Computed values

formula  space group  system  theory  result  measured
SrGa2O4  P21  Ga vacancy, site 2a at 0.29 0.33 0.81, in the growth that favours it most  r2SCAN with HSE06 band edges  midgap formation energy 4.66 eV  -
low quartz (SiO₂)  -  Zr_Si-Liᵢ  r²SCAN  binding energy of the complex for (Zr_Si–Liᵢ)• from Zr_Si× + Liᵢ• (isolated defects minus complex) 0.15 eV; binding energy of the complex for (Zr_Si–Liᵢ)× from Zr_Si× + Liᵢ× (isolated defects minus complex) 1.35 eV  -
HfIn₂CaO₆ (011̄2)  R3, rhombohedral  outermost layer 2 O, subsurface CaHf, from the bulk band edges  r²SCAN  ionization energy 5.71 eV  -
Nb2(PO4)3  C2/c  -  r²SCAN  V/N 14.5 Å3/atom  Nb2(PO4)3 (R-3c): volume = 14.21 Å³/atom (diffraction)
AlV2O4  I41/amd  (110) surface, ending in half a plane of Al over V2O4  r²SCAN  E_vac − EF 4.48 eV  -
α-Ge  -  N_Ge-N_Ge  HSE06  total magnetisation (charge state 0) 0 μ_B  -
CsSbS2  P21/c  (010) surface, ending in S over Sb, from the bulk band edges  r2SCAN+rVV10  CBM depth below vacuum 3.65 eV  -
Bi₂B₈O₁₅ (100)  P1̄, triclinic  outermost layer BiB₂O₇, subsurface BO  r²SCAN  specific surface energy 0.57 J/m²  -